Within LDA, CdGaAsS [R3m] is found to have a conduction-band effective mass of 0.05 m_e.

In2BNAs2 [Cm, monoclinic] (on the lattice of In2BNP2) was studied in r2SCAN, where its nearest-neighbor distance averaged over all atoms equals 1.922 Å and its mean radius of the first coordination shell around the arsenic site equals 2.135 Å.

GaAl2BSb4 [Amm2] was studied in AK13 (remark: doubtful: the gap is so narrow that the bands may be inverted), where its reciprocal of the direction-averaged inverse hole effective mass equals 0.137 m_e.

PbMgSnTe3 [Imm2, orthorhombic] was studied in HSEsol, where its V/N equals 30.2 Å^3/atom.

B20 RuGe [P2_13, cubic] (+1% uniaxial strain along [111]) was studied in HSE06 (remark: doubtful), where its computed min. direct gap equals 0.659 eV. In experiments on unstrained RuGe (B20 cubic, P213), the band gap is 0.15 eV (ceramic, electrical resistivity).

LiLaS2 [R-3m] was studied in PBEsol+D3, where its V/N equals 21.8 Å^3/atom.

Within PBEsol, Ba2CaCl6 [P-62m, hexagonal] (on the lattice of Ba2SrCl6) is found to have a lowest zone-centre optic mode frequency (negative when imaginary) of 55.29 cm⁻¹, an ε∞ (isotropic average) of 3.444, a n∞ (orientational average) of 1.856 and a refractive index difference ne − no of -0.030.

Within HSE06, CaHfGa [P4/nmm, tetragonal] is found to have a computed band-gap energy of 0.00 eV.

Within PBEsol, SrAg2Se2 [I4/mmm, tetragonal] (remark: doubtful) is found to have a reciprocal of the direction-averaged inverse hole effective mass of 0.799 m_e.

Al2ScPd3 [P4/mmm, tetragonal] was studied in PET-OMAD-S (machine-learned potential), where its stiffness matrix element C44 equals 62.34 GPa and its Poisson's ratio (Hill) equals 0.346.

TaCo2Cu [P4/mmm, tetragonal] was studied in EAM (force field) (remark: doubtful: it relaxed to a cell whose proportions differ from the given one's by over 8%; without LO-TO splitting), where its top zone-centre optical mode equals 284 cm⁻¹.

Within HSE06, delta-Al3Ni2 (-1% uniaxial strain along [11-20]) is found to have a computed band-gap energy of 0.00 eV.

Within HSE06+D3(BJ), TaS2 [R-3m] (-2.4% uniaxial strain along [1-100], other dimensions held) (remark: without LO-TO splitting) is found to have a top zone-centre optical mode of 408 cm⁻¹. In the lab, unstrained TaS2 (2H, P63/mmc) shows a highest zone-centre phonon of 404 cm⁻¹ (single crystal, 300 K, Raman spectroscopy).

Within PET-OMAD-S (machine-learned potential), CsSbO2 [C2/c, monoclinic] is found to have a V/N of 23.6 Å^3/atom.

Within r2SCAN, MgCu2VTe4 [I-42m, tetragonal] is found to have a lowest zone-centre optic mode frequency (negative when imaginary) of 52.29 cm⁻¹.

Within HSE06, Cs4Pt2S2TeSe [Cm, monoclinic] is found to have a computed band-gap energy of 2.09 eV.